| Compound | Symmetry | experimental value | Theory | Remark | Energy of formation [eV/atom] |
|---|---|---|---|---|---|
| CsK2Mn2F9 | P-62c, #190 | - | PBE+U | - | -2.9 |
| Ge2OF5 | C2/m, #12 | - | LAK | doubtful: it includes the strain energy of another functional's geometry | -2.5 |
| ZrRuC | P-62m, #189 | - | GGA-PBE | - | -0.3 |
| WMoPdSi3 | Amm2 | - | r²SCAN | - | 0.0 |
| ZrTe2 | P-3m1, #164 | formation enthalpy -1.016 eV/atom (powder, 298.15 K, fluorine combustion calorimetry) | SevenNet-0 (machine-learned potential) | - | -0.9 |
| HfGeO4 | Cmmm | - | GGA-PBE | - | -2.5 |
| ScGaN2 | Imma, #74 | - | LDA | doubtful: it includes the strain energy of another functional's geometry | -1.3 |
| BaSrHf2O6 | P4/mmm, #123 | - | r2SCAN+rVV10 | doubtful: it includes the strain energy of another functional's geometry | -3.8 |
| YAuOTe | P3m1, #156 | - | GGA-PBEsol | - | -1.4 |
| CaZn3O4 | P3m1, #156 | - | MACE-MPA-0 (machine-learned potential) | - | -1.9 |
| TaNbN2 | P-6m2, #187 | - | GGA-PBE | - | -1.2 |
| WC-type NbN | P-6m2 | NbN (hexagonal): formation enthalpy -56.8 kcal/mol | AM05 | doubtful: it includes the strain energy of another functional's geometry | -1.5 |
| ScNbS2Se2 | P3m1 | - | GGA-PBE | doubtful: it includes the strain energy of another functional's geometry | -1.0 |
| NbTaSTe3 | P3m1 | - | PET-OMat-S (machine-learned potential) | doubtful: it includes the strain energy of another functional's geometry | -0.5 |
| ZrMoN2 | P3m1 | - | r²SCAN | - | -1.0 |
| Hf2TiN3 | C2/c, #15 | - | WC | doubtful: it includes the strain energy of another functional's geometry | -2.1 |